Calculated properties

| Formula | Symmetry | Method | Result | experiment |
|---|---|---|---|---|
| Sc2Ti8As11 | P-6m2 | r2SCAN | volume 18 Å³ per atom | - |
| YNiSn | Pnma | r2SCAN | formation energy -0.7 eV per atom | - |
| Tl3SbO3 | Pc | r2SCAN+rVV10 | formation energy -1.0 eV per atom | - |
| Ru: the Ru(0001) surface with 1 C and 3 O added, structure 6add01 | - | PBEsol | energy from the start -0.37 eV | - |
| Si: silicon with 3 B, 1 N and 1 H added, and 3 Si removed, in charge state −2, structure 5504c2 | - | PBEsol | energy from the start -0.25 eV | - |
| LiBe4AlN4 | C2/m | r2SCAN | density 3.02 g/cm³; energy above competing phases 38 meV/atom; cohesive energy 5.15 eV/atom | - |
| AcAlN2 | Cmce | r2SCAN+rVV10 | magnetic moment 0.0 μB per atom | - |
| NpSn2Ge | P4/mmm | r2SCAN | calculated band gap 0.0 eV | - |
| La3Bi (111) | Pm-3m | PBE | surface energy 0.7 J/m² | - |
| PbGaNbO6 | P312 | r2SCAN+rVV10 | density 7.36 g/cm³; energy above competing phases 71 meV/atom; cohesive energy 5.36 eV/atom | - |
| Y2GeI2 | R-3m | HSE06 | calculated least direct gap 1.03 eV | - |
| Li3TaO4 | P2/c | HSE06 | calculated band gap 6.1 eV | Li3TaO4 (alloy, Fm-3m): band gap = 4.65 eV |